First-principles data

| crystal | symmetry | system | functional | remark | result | experimental value |
|---|---|---|---|---|---|---|
| TaNbV2O10 | P4 | Cl substituting for O (site 4 of 4), 1 in 20 | DFT-PBEsol | - | ΔE_sub 2.12 eV | - |
| YHfNi4 | F-43m | - | vdW-DF-C09 | - | polycrystalline longitudinal sound velocity 5.238 km s⁻¹; transverse elastic wave velocity in the polycrystal 2.744 km s⁻¹; θ_D from the mean sound velocity 380.6 K | - |
| orthorhombic NiGe | - | - | DFT-PBE | - | DOS near E_F (about ±0.2 eV) 0.276 states/eV per atom | - |
| InGaSb2 | P3m1 | (11-20) surface, film 9.1 angstroms in thickness | hybrid DFT (HSE06) | - | ionization potential (IP) 5.13 eV | - |
| LiC | Immm | boron substitutional on carbon, biaxial ε_∥ = -1.5% on (100), doping level 1/16 | revPBE | - | total magnetization of the cell 1 Bohr magnetons; maximum site-projected spin moment 0.348 Bohr magnetons | - |
| Co4NiCu | Cm | - | rSCAN | - | DOS near E_F (about ±0.4 eV) 0.873 states/eV per atom; spin polarisation near the Fermi level -67.91 %; maximum site-projected spin moment 1.868 Bohr magnetons | - |
| LaFe4P12 | Im-3 | neutral P vacancy, 34-atom cell | DFT-PBEsol | - | average outward breathing displacement of the defect's nearest neighbours 0.128 Å; maximum atomic displacement in the host lattice 0.251 Å | - |
| TaCrN2 | P-6m2 | - | PET-OMat-S (machine-learned potential) | - | volume per atom 9.7 Å³ per atom | - |
| Sc2YN3 | P-3m1 | (10-10) surface, film 11.3 angstroms in thickness | DFT-PBE | - | DOS near E_F (about ±0.2 eV) 0.315 states/eV per atom | - |
| Ag | - | (111)-oriented film, around 12 angstroms thick, outermost silver swapped out for aluminum | DFT (r2SCAN) | - | DOS near E_F (about ±0.2 eV) 0.307 states/eV per atom | - |
| S phase (MgCuAl2) | - | (001) surface, film 14.2 angstroms in thickness | DFT (LDA) | - | work function φ 4.40 eV | - |
| Ta2NbCN2 | P1 | - | DFT-PBE | - | cell length a 2.935 Å; b-axis lattice constant 5.223 Å; unit-cell parameter c 5.300 Å | - |
| η-AuSn4 | Ccce | - | DFT-PBE | - | DOS near E_F (about ±0.4 eV) 0.429 states/eV per atom | - |
| Sn | - | (110)-oriented film, around 12 angstroms thick, outermost tin swapped out for germanium | DFT-PBEsol | - | work function φ 4.69 eV | - |
| SnSiGe2 | P3m1 | Sb substituting for Ge (site 1 of 6), 1 in 18 | optB88-vdW | doubtful: it includes the strain energy of another functional's geometry | ΔE_sub 0.53 eV | - |
| HfSnSe2S2 | P1 | - | hybrid DFT (HSE06) | doubtful: it includes the strain energy of another functional's geometry | alloy formation enthalpy from the Pc parent compounds HfSnS4 and HfSnSe4 16.55 meV/atom | - |
| Ge7Sn | P3m1 | neutral Ge vacancy (site 7 of 7), 32-atom cell, Ge-rich | DFT-PBE | doubtful: it includes the strain energy of another functional's geometry | energy of formation 1.56 eV | - |
| MgCdZn2Te4 | Cm | (010) surface, film 11.0 angstroms in thickness | DFT-PBEsol | - | avg. NN distance r_NN 2.647 Å; z_max − z_min of the slab's atomic positions 9.419 Å; shortest nearest-neighbor distance 2.570 Å | - |
| α-quartz GeO2 | P3_221 | (0001) surface, film 9.5 angstroms in thickness | PBE0@PBE | - | EA 4.62 eV | - |
| GaAl3O6 | R3 | neutral aluminum on the gallium site, 40 atoms per supercell | DFT (LDA) | - | average outward breathing displacement of the defect's nearest neighbours -0.050 Å; maximum atomic displacement in the host lattice 0.062 Å | - |
| SrCaTi2O6 | Fm-3m | - | DFT (r2SCAN) | - | B_0 192 GPa | - |
| Zn3SeTe2 | P3m1 | (11-20) surface, 4.3 Å film | DFT-PBE | - | theoretical minimum vertical band gap 2.356 eV | - |
| RuCoNiAl | F-43m | neutral aluminum vacancy, relative to the pure elements, supercell of 32 atoms | MACE-MPA-0 (machine-learned potential) | - | energy of formation 3.08 eV | - |
| PbSi3C4 | P3m1 | - | HSEsol | - | theoretical energy band gap 1.19 eV | - |
| TiS | P-6m2 | (11-20) surface, 9.8 Å film | BLYP | - | work function φ 3.44 eV | - |
| cubic perovskite BaTiO3 | - | neutral barium vacancy, relative to the pure elements, supercell of 40 atoms | DFT (LDA) | - | energy of formation 9.51 eV | - |
| LuAl3O6 | R3 | neutral lutetium vacancy, 40 atoms per supercell | WC | - | total magnetization of the cell 3 Bohr magnetons; maximum site-projected spin moment 0.430 Bohr magnetons | - |
| MgZnO2 | R3m | - | DFT-PBE | - | theoretical widest gap in the density of states around E_F 1.665 eV; theoretical highest occupied to lowest unoccupied eigenvalue gap 1.665 eV | MgZnO2 (alloy, P63mc): band gap = 4.5 eV (film) |
| ScAlBr5Cl | P1 | - | PW91 | - | orientationally averaged effective hole mass (harmonic average) 0.759 m₀ | - |
| beta-GaS | - | 2D slab, N = 2 layers | r2SCAN+D3(BJ) | - | ionization potential (IP) 6.16 eV | GaS (P63/mmc): ionisation energy = 6.5 eV |
| SnPbS2 | P4/mmm | - | DFT (r2SCAN) | doubtful: the cell and its end members may not have kept one structure | alloy formation enthalpy from the Fm-3m parent compounds PbS and SnS 8.195 meV/atom | - |
| TaNb3P4 | C2 | - | DFT (r2SCAN) | - | ρ 7.626 g cm⁻³; avg. NN distance r_NN 2.535 Å; cell length a 4.713 Å; b-axis lattice constant 11.44 Å; unit-cell parameter c 4.714 Å; ∠(a, c) of the conventional cell 90.08 ° | - |